- Hg$_6$SSe$_5$ [R3]: SevenNet-l3i5 (machine-learned potential) Hill-averaged shear modulus G$_H$ 11.77 GPa, Hill Young's modulus E$_H$ 32.35 GPa, elastic stiffness constant C$_{11}$ 59.36 GPa, elastic stiffness constant C$_{12}$ 38.00 GPa, elastic stiffness constant C$_{13}$ 31.35 GPa, elastic stiffness constant C$_{33}$ 66.70 GPa
- TiNbCN [P-6m2]: PET-MAD-S 1.6 (machine-learned potential) Hill-averaged shear modulus G$_H$ 92.39 GPa, Hill Young's modulus E$_H$ 239.9 GPa, Hill-averaged Poisson ratio 0.298, polycrystalline P-wave velocity 7.552 km s⁻¹, speed of sound (shear waves, polycrystal) 4.049 km s⁻¹, Debye temperature (elastic) 583.4 K [experiment: TiNbCN (alloy, Fm-3m): Young's modulus = 460 GPa (sound velocity), Poisson's ratio = 0.22 (sound velocity)]